Computed values

compound & symmetry & system & method & remark & highest phonon wavenumber at q = 0 (without LO–TO splitting) [cm⁻¹] & measured \\
\hline
SnGeO4 & P21/c & +1.6% biaxial strain in the (001) plane, other dimensions held & DFT (PBEsol) & without LO-TO splitting & 659 & - \\
ZrPtS2Se2 & - & sheet, -0.75% biaxial strain in its plane & r2SCAN meta-GGA & without LO-TO splitting & 375 & - \\
rhombohedral LuAlO$_3$ & #160 & - & DFT (PBE) & without LO-TO splitting & 663 & - \\
perovskite CsCaCl$_3$ & - & ε$_{biax}$ = +1.5% in the (110) plane & PET-MAD-S 1.6+D3(BJ) (machine-learned potential) & without LO-TO splitting & 281 & - \\
B2 MgAg & Pm-3m & +3% uniaxial strain along [110] & PET-OMAD-S (machine-learned potential) & without LO-TO splitting & 216 & - \\
trigonal PtS$_2$ & #164 & - & GFN1-xTB (tight binding) & without LO-TO splitting & 255 & PtS2 (P-3m1): highest zone-centre phonon = 343 cm⁻¹ (film, Raman) \\
cubic TiPd$_5$ & #216 & - & PET-OMat-S (machine-learned potential) & without LO-TO splitting & 346 & - \\
LiTe2O6 & Fd-3m & - & DFT (PBE) & without LO-TO splitting & 563 & - \\
tetragonal PbTiO3 & P4mm & - & DFT (PBEsol) & without LO-TO splitting & 654 & highest zone-centre phonon = 794 cm⁻¹ (tetragonal, single crystal, A1(LO3) mode, Raman) \\
monoclinic Pb$_6$S$_3$SeTe$_2$ & #12 & - & PET-MAD-S 1.6 (machine-learned potential) & without LO-TO splitting & 183 & - \\
CeMg2Si2-type BaPd$_2$As$_2$ & - & - & PET-OMat-S (machine-learned potential) & doubtful: it relaxed to a cell whose proportions differ from the given one's by over 8%; without LO-TO splitting & 209 & - \\
hexagonal NbSnS$_4$ & #187 & - & rVV10 & without LO-TO splitting & 354 & - \\